Q: What does GGA-PBEsol give for AlBiFe2O6 in R3 (+3% uniaxial strain along [0001], other dimensions held)?
A: The net moment is 0.00 μB/atom.

Task: estimate the LAK result for SnSiO4 in #5 (remark: doubtful: it includes the strain energy of another functional's geometry).
Answer: energy of formation -2.30 eV/atom

Q: What does MACE-MPA-0 (machine-learned potential) give for Cr2AlCuS6 in #146?
A: The shear modulus (Hill average) is 13.73 GPa, the Young's modulus (Hill average) is 38.32 GPa, the elastic constant C11 is 118.6 GPa, the elastic constant C12 is 47.29 GPa, the elastic constant C13 is 38.99 GPa and the elastic constant C33 is 76.37 GPa.

Q: What does r²SCAN give for Sr2ZrHfO6 in P4/mmm (at 16 GPa)?
A: The change in volume is -7.522 %.

In the lab, SrHfO3 (Pnma) shows a band gap of 6.1 eV (film, spectroscopic ellipsometry).
Q: What does HSE06 give for cubic perovskite strontium hafnate (at p = 4.5 GPa)?
A: The calculated smallest direct gap is 5.666 eV.

Task: estimate the GGA-PBEsol result for a nanosheet of WTaS4.
Answer: energy of formation -1.00 eV/atom

Measurements on InS (Pnnm) find a formation enthalpy of -138.1 kJ/mol (298.15 K).
Task: estimate the rev-vdW-DF2 result for indium monosulfide (InS) in #187 (remark: doubtful: it includes the strain energy of another functional's geometry).
Answer: energy of formation -0.60 eV/atom

Q: What does GGA-PBE give for TiHfSrSnO6 in #216?
A: The density is 6.662 g/cm³, the mean distance to the nearest neighbour is 2.157 Å, the lattice constant a is 8.078 Å and the mean distance from the Sn site to its 12 nearest neighbours is 2.856 Å.

Task: estimate the HSE06@PBE result for BiNbLi2O6 in #148.
Answer: calculated smallest direct gap 2.823 eV

Task: estimate the LDA result for Mn2AsBr in R3m.
Answer: energy of formation -0.08 eV/atom

Task: estimate the GGA-PBEsol result for Al5PAs4 in #160.
Answer: mean electron mass 0.31 m_e

In experiments on unstrained K2PdCl4 (P4/mmm), the optical gap is 1.83 eV (single crystal, 8 K, optical absorption).
Task: estimate the GW (G0W0 from PBE) result for potassium tetrachloropalladate (K2PdCl4) in #123 ((001)-plane biaxial strain: +1.5%).
Answer: calculated band gap 3.85 eV

Q: What does MACE-MPA-0 (machine-learned potential) give for Ta2LiNaO6 in #146 ([1-100] axis strained uniaxially by -1.5%)?
A: The volume is 11.6 Å³/atom.

Q: What does GGA-PBEsol give for Ag5In3S4 in #8?
A: The volume is 25.0 Å³/atom.

Q: What does GGA-PBE give for Co4YC4 in #137?
A: The lattice constant a is 4.826 Å and the lattice constant c is 7.093 Å.

Task: estimate the PET-OMat-S (machine-learned potential) result for Cd4S2SeTe in #99 (remark: doubtful: it includes the strain energy of another functional's geometry).
Answer: energy of formation -0.41 eV/atom

Task: estimate the PET-MAD-S 1.6 (machine-learned potential) result for SnGe3Te4 in #12 ([001] axis strained uniaxially by -1.6%).
Answer: volume 27.9 Å³/atom

Task: estimate the LDA result for AuMg6Sb in #38 (lattice parameters set to Mg6CuSb values).
Answer: calculated band gap 0.00 eV

Q: What does CHGNet 0.3.0+D3(BJ) (machine-learned potential) give for GeO2 in Pa-3 (at 6 GPa)?
A: The lowest optical phonon at the zone centre (negative if imaginary) is 140.7 cm⁻¹.

Task: estimate the GGA-PBE result for PdNbSi2 in #11 (at p = 6 GPa).
Answer: density of states within about 0.2 eV of the Fermi level 0.388 states/eV per atom

Task: estimate the GGA-PBEsol result for 4H-silicon carbide in #186 ((0001)-plane biaxial strain: -0.8%).
Answer: strain normal to the (0001) plane 0.171 %

Task: estimate the GGA-PBE result for GaBP2 in #160.
Answer: hole mass (harmonic mean over directions) 0.275 m_e, shear modulus (Hill average) 75.89 GPa, Young's modulus (Hill average) 183.0 GPa, elastic constant C11 200.4 GPa and elastic constant C12 46.87 GPa

Q: What does GLLB-SC give for MgCaNH in #109 ((100)-plane biaxial strain: -0.75%)?
A: The calculated smallest direct gap is 3.808 eV.

Q: What does GFN1-xTB (tight binding) give for Ga3AlO6 in R3 (-0.8% biaxial strain in the (0001) plane)?
A: The energy relative to the unstrained cell is 1.276 meV/atom and the mean in-plane stress, positive in tension is -2.495 GPa.